Computed values

AcTiGe3 in P63/mmc by r2SCAN → net spin moment 0.0 μB per atom
Nb2 Pt3 in Immm, (015) surface plane by r2SCAN → E_surf 2.3 J/m2
As3 Cd2 P1 Si2 in C2 by r²SCAN+rVV10 → calculated density 4.85 g cm⁻³, decomposition energy ΔEd (compound minus competing phases) 3 meV/atom, cohesion energy 3.34 eV atom⁻¹
minrecordite CaZn(CO3)2 by QSGW with the vertex → fundamental gap from vertex-corrected quasiparticle self-consistent GW 8.64 eV, smallest direct gap in vertex-corrected quasiparticle self-consistent GW 9.60 eV
LaCu18Sc17O36 in P-3m1 by r²SCANh → volume per atom 13 Å3/atom
C2 Sc2 W1 in C2/c by r2SCAN → formation energy -0.6 eV atom⁻¹
Ag1 Au3 I8 Rb2 in C2/c by r²SCAN+rVV10 → net spin moment 0.0 μB per atom
Ta2NbCo9 in R-3m by r2SCAN → highest magnetic moment on any atom 0.99 Bohr magnetons, spontaneous magnetization 0.46 T, modulus of the electron spin polarization P(EF) 90 %, ferromagnetic stabilization energy relative to the lowest competing magnetic order 15 meV per magnetic atom
Ni2 Pt1 Si4 in C2/m, (510) surface plane, treated as non-magnetic by r2SCAN → WF 4.9 eV
As2 La1 Ni1 in I-4m2 by r2SCAN → formation energy -1.0 eV atom⁻¹
Pb3 Zn1 Zr5 in P63/mcm by r2SCAN → net spin moment 0.0 μB per atom
Th1 Zn2 in P6/mmm, (11-22) surface plane by r²SCAN+rVV10 → WF 3.5 eV
Ni12 P7 Sc2 in P-6, (12-31) surface plane, treated as non-magnetic by r2SCAN → E_surf 1.4 J/m2
perovskite gadolinium nickelate in Pnma by r2SCAN (remark: the magnetic order is undecided) → highest magnetic moment on any atom 6.86 Bohr magnetons, spontaneous magnetization 1.74 T, modulus of the electron spin polarization P(EF) 100 %, ferromagnetic stabilization energy relative to the lowest competing magnetic order 1 meV per magnetic atom [expt.: saturation moment per atom 1.5 μB (powder, in a saturating field, 2 K, magnetization to 14 T)]
TiNb2C2 in C2/c, (10-1) surface by the study of adsorption in HSE06+D4 (starting from r²SCAN's structures) → oxygen adsorption energy E_ads at the HSE06-D4 level -2.93 eV
Sc1 Se2 Y1 in R-3m by r²SCAN+rVV10 → volume per atom 22 Å3/atom